Computed values

PBEsol gives GeZrN2 (P4/mmm, #123) a density of 6.735 g/cm³, a mean distance to the nearest neighbour of 2.267 Å, a lattice constant a of 3.206 Å, a lattice constant c of 4.604 Å and a mean distance from the Ge site to its 6 nearest neighbours of 2.278 Å.

rev-vdW-DF2 predicts that MnPO3 (C2/m) has a density of 3.734 g/cm³, a mean distance to the nearest neighbour of 1.692 Å, a lattice constant a of 5.161 Å, a lattice constant b of 8.939 Å, a lattice constant c of 5.425 Å and a β of the conventional cell of 107.9 °.

PBEsol gives Ag2Cu3Se4 (P-43m, #215) (+0.8% biaxial strain in the (001) plane) a density of 6.318 g/cm³, a mean distance to the nearest neighbour of 2.486 Å, a shortest distance from Se to its first shell of neighbours of 2.479 Å, a longest distance from Se to its first shell of neighbours of 2.498 Å and a strain normal to the (001) plane of -1.244 %.

PBE+D3(BJ) gives BiSbSe2 (P3m1, #156) a density of 7.254 g/cm³, a mean distance to the nearest neighbour of 2.893 Å, a lattice constant a of 4.155 Å, a lattice constant c of 22.45 Å and a mean distance from the Se site to its first shell of neighbours of 3.027 Å.

PBEsol gives In5AlSb6 (P3m1, #156) a density of 5.468 g/cm³, a mean distance to the nearest neighbour of 2.780 Å, a lattice constant a of 4.569 Å, a lattice constant c of 22.37 Å and a mean distance from the In site to its 4 nearest neighbours of 2.812 Å.

PBEsol predicts that CrNbC2 (P4/mmm) has a density of 7.054 g/cm³, a mean distance to the nearest neighbour of 2.137 Å, a lattice constant a of 3.050 Å, a lattice constant c of 4.275 Å and a mean distance from the Nb site to its 6 nearest neighbours of 2.150 Å.

PBEsol predicts that GaInO3 (R3c) has a density of 6.981 g/cm³, a mean distance to the nearest neighbour of 1.979 Å, a lattice constant a of 5.268 Å, a lattice constant c of 13.81 Å and a mean distance from the In site to its 6 nearest neighbours of 2.184 Å.

r2SCAN predicts that PtGe2Te3 (Immm, #71) has a density of 8.312 g/cm³, a mean distance to the nearest neighbour of 2.827 Å, a lattice constant a of 4.085 Å, a lattice constant b of 5.800 Å, a lattice constant c of 12.19 Å and a mean distance from the Pt site to its 6 nearest neighbours of 2.798 Å.

r²SCAN+D3(BJ) predicts that ordered Ta0.25Nb0.75S1.75Te0.25 (Cm, #8) has a density of 5.479 g/cm³, a mean distance to the nearest neighbour of 2.483 Å, a lattice constant a of 25.89 Å, a lattice constant b of 3.321 Å, a lattice constant c of 5.863 Å and a β of the conventional cell of 102.6 °.

rev-vdW-DF2 predicts that WPCl (P-6m2, #187) has a density of 7.914 g/cm³, a mean distance to the nearest neighbour of 2.515 Å, a lattice constant a of 3.029 Å, a lattice constant c of 13.21 Å and a mean distance from the Cl site to its 3 nearest neighbours of 2.537 Å.

rVV10 gives GeBi2Sb2Se7 (P3m1, #156) a density of 6.322 g/cm³, a mean distance to the nearest neighbour of 2.895 Å, a lattice constant a of 4.160 Å, a lattice constant c of 22.56 Å and a mean distance from the Se site to its first shell of neighbours of 2.968 Å.

Experimentally, unstrained SrSe (NaCl type, Fm-3m) has a density of 4.53 g/cm³ (calculated (X-ray) density). PBEsol predicts that rock salt SrSe (+2% biaxial strain in the (001) plane) has a density of 4.497 g/cm³, a mean distance to the nearest neighbour of 3.081 Å, a shortest distance from Sr to its first shell of neighbours of 3.081 Å, a longest distance from Sr to its first shell of neighbours of 3.160 Å and a strain normal to the (001) plane of -0.546 %.

Experimentally, ZrSi (phase not stated) has a density of 5.65 g/cm³ (X-ray density). PBE predicts that ZrSi (Fm-3m, #225) has a density of 5.045 g/cm³, a mean distance to the nearest neighbour of 2.698 Å, a lattice constant a of 5.396 Å and a mean distance from the Si site to its 6 nearest neighbours of 2.698 Å.

r2SCAN gives TiMo (R-3m, #166) a density of 7.372 g/cm³, a mean distance to the nearest neighbour of 2.683 Å, a lattice constant a of 3.033 Å, a lattice constant c of 12.20 Å and a shortest distance from Mo to another atom of 2.683 Å.

rev-vdW-DF2 gives ScB7N8 (Amm2, #38) a density of 2.517 g/cm³, a mean distance to the nearest neighbour of 1.482 Å, a lattice constant a of 2.577 Å, a lattice constant b of 12.71 Å, a lattice constant c of 9.379 Å and a mean distance from the Sc site to its 3 nearest neighbours of 1.874 Å.

PBEsol gives Bi4NO4Cl (C2/m, #12) a density of 8.994 g/cm³, a mean distance to the nearest neighbour of 2.297 Å, a lattice constant a of 11.67 Å, a lattice constant b of 3.580 Å, a lattice constant c of 8.481 Å and a β of the conventional cell of 98.51 °.

PBE+D3(BJ) predicts that TiSnTe4 (P-3m1, #164) has a density of 6.710 g/cm³, a mean distance to the nearest neighbour of 2.864 Å, a lattice constant a of 3.890 Å, a lattice constant c of 25.57 Å and a mean distance from the Ti site to its 6 nearest neighbours of 2.784 Å.

PBEsol predicts that KSrHfBiO6 (P4/nmm) has a density of 7.147 g/cm³, a mean distance to the nearest neighbour of 2.218 Å, a lattice constant a of 5.868 Å and a lattice constant c of 8.236 Å.

In the lab, HfSiO4 (hafnon, I41/amd) shows a density of 6.97 g/cm³ (calculated from X-ray cell, synthetic). PBEsol gives HfSiO4 (Fmmm, #69) a density of 3.190 g/cm³, a mean distance to the nearest neighbour of 1.721 Å, a lattice constant a of 5.567 Å, a lattice constant b of 13.53 Å, a lattice constant c of 14.96 Å and a mean distance from the Hf site to its 4 nearest neighbours of 1.921 Å.

PBE+D3(BJ) predicts that ordered Hf0.5Zr0.5Br4 (P2, #3) has a density of 4.674 g/cm³, a mean distance to the nearest neighbour of 2.547 Å, a lattice constant a of 6.526 Å, a lattice constant b of 7.804 Å, a lattice constant c of 6.682 Å and a β of the conventional cell of 108.4 °.

r2SCAN predicts that Sb4PO4I (C2/m, #12) has a density of 6.235 g/cm³, a mean distance to the nearest neighbour of 2.272 Å, a lattice constant a of 12.59 Å, a lattice constant b of 3.765 Å, a lattice constant c of 8.236 Å and a β of the conventional cell of 104.7 °.

r²SCAN+D3(BJ) predicts that WSTe (R3m) has a density of 8.969 g/cm³, a mean distance to the nearest neighbour of 2.522 Å, a lattice constant a of 3.346 Å, a lattice constant c of 19.68 Å and a mean distance from the W site to its 6 nearest neighbours of 2.569 Å.

PBEsol predicts that MoAl2B2 (Imm2) has a density of 4.603 g/cm³, a mean distance to the nearest neighbour of 2.024 Å, a lattice constant a of 3.182 Å, a lattice constant b of 7.081 Å, a lattice constant c of 5.494 Å and a mean distance from the Mo site to its 4 nearest neighbours of 2.301 Å.

Experimentally, Y2CuO4 (I4/mmm) has a = 3.86, c = 11.72 Å (powder, X-ray diffraction). PBEsol gives Y2CuO4 (I4/mmm, #139) a density of 5.997 g/cm³, a mean distance to the nearest neighbour of 2.092 Å, a lattice constant a of 3.826 Å, a lattice constant c of 11.55 Å and a mean distance from the Y site to its 4 nearest neighbours of 2.226 Å.